DFT results

Cd₂PCl, thin (11-20)-oriented layer, around 9 Å in thickness, indices relative to the ordered structure's axes, outermost P exchanged for Bi
functional: HSE06@PBE
theoretical direct band gap: 1.352 eV

ordered Ge₀.₈Si₀.₂ [No. 12], (100)-oriented surface, hydrogen-terminated film, 11.4 Å thick
functional: HSEsol
remark: doubtful: the cell's symmetry or starting geometry may have kept it from a lower structure
theoretical direct band gap: 1.745 eV
experiment: Ge0.8Si0.2 (hexagonal (lonsdaleite, 2H) random alloy, P63/mmc): band gap = 0.57 eV (nanostructure, 4 K, photoluminescence)

HgTe [F-43m], (110) surface, 4.7 Å film
functional: PBEsol
theoretical direct band gap: 1.240 eV
experiment: bulk HgTe (F-43m): band gap = 0 eV (a semimetal, at an unstated temperature)

YScInN₃ (yttrium scandium indium nitride) [No. 156], (11-20)-oriented surface, 6.7 Å thick film
functional: revPBE
theoretical direct band gap: 0.984 eV

ordered Sn₀.₅Ge₀.₅O₂ [No. 65], (100)-oriented surface, 12.9 Å thick film
functional: HSE06@PBE
theoretical direct band gap: 2.384 eV

MgTe₃ (magnesium telluride) [No. 113]
functional: rVV10
theoretical direct band gap: 0.543 eV

LiInAsCl [No. 160]
functional: HSE06@PBE
theoretical direct band gap: 1.606 eV

Na₂MgCl₄ (sodium magnesium chloride) [No. 55], (100)-oriented surface, 10.3 Å thick film
functional: HSE06@PBE
theoretical direct band gap: 5.168 eV

zincblende silicon carbide
functional: PBEsol
theoretical direct band gap: 4.443 eV
experiment: smallest direct gap = 6.0 eV (3C, 298 K)

rhombohedral Bi2Se3 [R-3m]
functional: PBE+D3(BJ)
theoretical direct band gap: 0.150 eV
experiment: band gap = 0.27 eV (tetradymite, 298 K)

Ga2BAs3 [Imm2], (100) surface, 7.6 Å film
functional: r²SCAN
theoretical direct band gap: 0.837 eV

In2Sb2Se3Te3 [Cm], sheet, 1 layer
functional: PBE+D3(BJ)
theoretical direct band gap: 0.840 eV

galena (PbS) [Fm-3m], (001) surface, 5.9 Å film
functional: HSEsol
theoretical direct band gap: 2.214 eV
experiment: bulk PbS (rocksalt, Fm-3m): smallest direct gap = 0.41 eV (300 K, direct)

ordered Zr₀.₅Ti₀.₅O₂ [No. 13]
functional: HSE06
theoretical direct band gap: 4.459 eV
experiment: Zr0.5Ti0.5O2 (alloy, Pbcn): band gap = 3.65 eV (diffuse reflectance at room temperature)

GeSiO4 [Cmmm], (010) surface, 6.1 Å film
functional: HSE06@PBE
theoretical direct band gap: 4.397 eV

3R-zirconium dichloride [No. 160], 2D sheet, 3 layers thick
functional: HSE06@PBE
theoretical direct band gap: 2.079 eV

Na₃BiO₄ (sodium bismuth oxide) [No. 121], (100)-oriented surface, 13.1 Å thick film
functional: HSE06@PBE
theoretical direct band gap: 2.377 eV
experiment: bulk Na3BiO4 (monoclinic, P2/c): band gap = 2.61 eV (powder)

ordered Hf₀.₂₅Zr₀.₇₅Se₂ [No. 164], 2D sheet, 3 layers thick
functional: HSE06@PBE
theoretical direct band gap: 1.054 eV

4H-ZnS [P63mc], (11-20) surface, 3.8 Å film
functional: PBEsol
theoretical direct band gap: 3.029 eV
experiment: bulk ZnS (4H, P63mc): band gap = 3.85 eV

2H-Si₀.₅Ge₀.₅, (10-10)-oriented surface, hydrogen-terminated film, 10.2 Å thick
functional: PBEsol
theoretical direct band gap: 0.740 eV

AlB₂N₃ [No. 44], (100)-oriented surface, 4.1 Å thick film
functional: PBE
theoretical direct band gap: 1.287 eV

Bi₂SSeTe [No. 160]
functional: HSE06@PBE
theoretical direct band gap: 0.368 eV

GeSi₂N₄ [No. 11], (010)-oriented surface, 5.9 Å thick film
functional: HSE06@PBE
theoretical direct band gap: 2.963 eV

Sc₂Ge₂S₅ [No. 164]
functional: HSE06
theoretical direct band gap: 1.376 eV